DFT results

Pt2PdIn4, (10-11) film, about 7 Å thick (on the ordered crystal's own axes), with Ga for the outermost In by WC -> calculated bandgap energy 0.0 eV
MgScCu2 (space group Fm-3m) by r2SCAN+D3(BJ) -> calculated bandgap energy 0.0 eV
InSnBr3 (space group R-3, #148) by HSE12s -> calculated bandgap energy 2.4 eV
AgSnBi(110) surface (space group I4mm, #107), slab thickness = 11.9 Å by r2SCAN+D3(BJ)-ATM -> calculated bandgap energy 0.0 eV
LaTlSeTe (space group R3m), (11-20) surface, 4.5 Å film by DFT-r2SCAN -> calculated bandgap energy 2.5 eV
LaRhGe (space group C2/m, #12) by DFT-r2SCAN -> calculated bandgap energy 0.0 eV
Mn3Ga2Al2, film with its surfaces parallel to the (100) planes, slab thickness of about 8 Å, indexed in the ordered cell, Al atoms nearest the surface replaced with In by DFT-HSE06 -> calculated bandgap energy 0.0 eV
HfVSnS6 (space group Cm, #8), 2D sheet, 1 layer thick by GW (G0W0 from r2SCAN) -> calculated bandgap energy 1.1 eV
AlBN2 (space group P3m1, #156) by DFT-HSE06 -> calculated bandgap energy 5.6 eV
Ti2WCo3Al2Ge (space group Pm, #6) by DFT-PBEsol -> calculated bandgap energy 0.0 eV
RuPN (space group Pmn21, #31) by HSE12 -> calculated bandgap energy 0.8 eV
Zr2Ru3NiSi3 (space group Amm2) by DFT-HSE06 -> calculated bandgap energy 0.0 eV
ordered PbSnS1.5Te0.5(100) surface (space group P-1, #2), slab thickness = 6.9 Å by HISS (remark: doubtful: the cells may differ in a second way, such as a distortion that only some of them made, so their differences needn't come from the stated change) -> calculated bandgap energy 0.3 eV
Sc2InN3(100) surface (space group P4/nmm, #129), slab thickness = 4.8 Å by DFT-HSE06 (remark: doubtful: the run may have ended in a false, metastable or unconverged electronic or spin state) -> calculated bandgap energy 0.0 eV
VMo3 (space group Fm-3m), (110) surface, 4.4 Å film by DFT-HSE06 -> calculated bandgap energy 0.0 eV
Ga3PAs2(110) surface (space group C2221, #20), slab thickness = 10.6 Å by DFT-HSE06 -> calculated bandgap energy 1.6 eV
KLi2AcBi2 (space group P-3m1, #164) by DFT-HSE06 -> calculated bandgap energy 1.0 eV
La2Sb(001) surface (space group Pnma, #62), slab thickness = 15.7 Å by DFT-PBEsol -> calculated bandgap energy 0.0 eV; vs measured: bulk La2Sb (I4/mmm): band gap 0 eV (a metal, no gap)
rhodium diantimonide (space group P21/c, #14) by optPBE-vdW -> calculated bandgap energy 0.0 eV
RbInPo(110) surface (space group Cmcm, #63), slab thickness = 8.9 Å by DFT-HSE06 -> calculated bandgap energy 0.7 eV
Tl2HfBr2I4 (space group C2/m) by GW (G0W0 from PBEsol) -> calculated bandgap energy 3.5 eV
KBiTe2(10-10) surface (space group R-3m, #166), slab thickness = 3.9 Å by DFT (LDA) -> calculated bandgap energy 0.0 eV
AgZnGa (space group I4mm, #107) by optB86b-vdW -> calculated bandgap energy 0.0 eV
HfTa5Mo6(001) surface (space group Immm, #71), slab thickness = 13.6 Å by DFT-HSE06 -> calculated bandgap energy 0.0 eV